GGA-PBEsol predicts that magnesium oxide [Fm-3m] has a Voigt–Reuss–Hill shear modulus of 124.9 GPa, a modulus of elasticity (Hill average) of 296.5 GPa, a second-order elastic constant C11 of 292.0 GPa, a second-order elastic constant C12 of 90.35 GPa and a second-order elastic constant C44 of 144.2 GPa. As measured, it has a shear modulus of 131 GPa (periclase, 298 K, VRH aggregate from single-crystal moduli), a Young's modulus of 303.4 GPa (ceramic), a C11 of 289 GPa (rock-salt), a C12 of 95.36 GPa and a C44 of 155.8 GPa (cubic, single crystal, 298 K).